{"compound": "barium strontium thallium iodide (BaSrTl2I6)", "space_group": "R3, rhombohedral", "method": "PBEsol", "bulk modulus B0 [GPa]": 15}
{"compound": "scandium indium germanide (ScInGe)", "space_group": "Cmcm, orthorhombic", "method": "r2SCAN", "bulk modulus B0 [GPa]": 76}
{"compound": "lead tantalum oxide (PbTaO3)", "space_group": "Pm-3m, cubic", "method": "SevenNet-0 (machine-learned potential)", "bulk modulus B0 [GPa]": 182}
{"compound": "AlAsSe", "space_group": "P21/m, monoclinic", "method": "MACE-MPA-0+D3(BJ) (machine-learned potential)", "bulk modulus B0 [GPa]": 26}
{"compound": "lead ruthenium oxide (PbRuO3)", "space_group": "P21/m, monoclinic", "observed": "PbRuO3 (orthorhombic perovskite Pbnm, Pnma): bulk modulus = 189.8 GPa (powder, 300 K, synchrotron XRD in diamond anvil cell)", "method": "MACE-MPA-0 (machine-learned potential)", "remark": "doubtful: it relaxed to a cell whose proportions differ from the given one's by over 8%", "bulk modulus B0 [GPa]": 76}
{"compound": "lanthanum ruthenium silicide (LaRuSi2)", "space_group": "Cmcm, orthorhombic", "method": "HSE12s", "bulk modulus B0 [GPa]": 122}
{"compound": "cesium copper carbide (CsCuC2)", "space_group": "P4/mmm, tetragonal", "method": "PBEsol", "bulk modulus B0 [GPa]": 30}
{"compound": "hafnium tantalum vanadium carbide (HfTaV2C4)", "space_group": "C2/m, monoclinic", "method": "PET-MAD-S 1.6 (machine-learned potential)", "bulk modulus B0 [GPa]": 240}
{"compound": "cubic K2SnCl6", "space_group": "Fm-3m", "observed": "bulk modulus = 14.3 GPa", "method": "PBEsol", "bulk modulus B0 [GPa]": 15}
{"compound": "ZrAgZn", "space_group": "P-62m", "method": "PBEsol", "bulk modulus B0 [GPa]": 121}
{"compound": "CsCdTlP2", "space_group": "C2/m", "method": "PET-MAD-S 1.6 (machine-learned potential)", "bulk modulus B0 [GPa]": 22}
{"compound": "Cr4CoGaS8", "space_group": "F-43m", "method": "MACE-MPA-0 (machine-learned potential)", "bulk modulus B0 [GPa]": 60}